AlB2-type CrB2 (space group P6/mmm, no. 191), -1% strain applied along the [0001] axis
functional: LAK
near-Fermi-level density of states (DOS, window half-width ≈ 0.4 eV): 0.438 states/eV per atom
maximum site-projected spin moment: 2.202 μ_B
experiment: unstrained CrB2 (hexagonal C32 (AlB2-type), P6/mmm): ordered moment = 0.5 μB (single crystal, for Cr, neutron scattering)

As1 Ga4 N1 P2 (space group Cm, no. 8), +1.5% strain applied along the [001] axis
functional: GFN1-xTB (tight binding)
ΔE vs. the undeformed cell: 1.401 meV per atom
uniaxial stress (tension positive): 1.477 GPa

CaPt2AlSi (space group P4/nmm)
functional: DFT (PBEsol)
B_0: 127 GPa

Co3 Cu1 Zr8 (space group C222, no. 21)
functional: MACE-MPA-0 (machine-learned potential)
cell volume per atom: 18.7 Å3/atom

Ge1 Li2 Se4 Sr1 (space group I-42m, no. 121)
functional: PET-OMat-S (machine-learned potential)
cell volume per atom: 24.8 Å3/atom

B2 CoSi, -0.8% strain applied along the [001] axis
functional: DFT (r2SCAN)
calculated bandgap: 0.00 eV

Au4Cu3 (space group I4/mmm)
functional: EAM (force field)
remark: doubtful: it relaxed to a cell whose proportions differ from the given one's by over 8%
modulus of rigidity (Hill average): 32.74 GPa
Young's modulus (Voigt–Reuss–Hill average): 91.34 GPa
c11: 187.4 GPa
c12: 113.4 GPa
c13: 137.9 GPa
c33: 152.0 GPa

Cu2ZnGeSe4 (space group Pmn21)
functional: DFT (r2SCAN)
cell volume per atom: 21.8 Å3/atom
experiment: Cu2ZnGeSe4 (I-42m): volume = 21.73 Å³/atom (diffraction)

Se2 V1 (space group P63mc, no. 186)
functional: rev-vdW-DF2
cell volume per atom: 19.7 Å3/atom

C18H4I4N4S4 (space group P-1, no. 2)
functional: M06-HF
calculated lowest direct band-gap energy E_dir: 7.248 eV

Na2OsCl6 (space group R-3), -0.5% biaxial strain in the (0001) plane
functional: HSE12s
maximum site-projected spin moment: 1.690 μ_B

Al2 Ir1 Mg4 Pt1 (space group P-6m2, no. 187), -1% biaxial strain parallel to (0001)
functional: DFT (r2SCAN)
near-Fermi-level density of states (DOS, window half-width ≈ 0.2 eV): 0.385 states/eV per atom
ΔE vs. the undeformed cell: 2.835 meV per atom
direction-averaged in-plane stress σ_ip (positive for tension): -2.694 GPa

Rh1 Sn2 (space group Pnma, no. 62), +5.4% shear deformation between [001] and [100]
functional: DFT-LDA
near-Fermi-level density of states (DOS, window half-width ≈ 0.4 eV): 0.486 states/eV per atom

Ga7 P5 Sb2 (space group R3m, no. 160)
functional: DFT (r2SCAN)
cell volume per atom: 22.5 Å3/atom

W2GaC (space group P63/mmc)
functional: hybrid DFT (HSE06)
E_form: 0.09 eV per atom

Pb8S5SeTe2 (space group P2/m), +4.5% uniaxial strain along [001]
functional: DFT (PBEsol)
cell volume per atom: 28.1 Å3/atom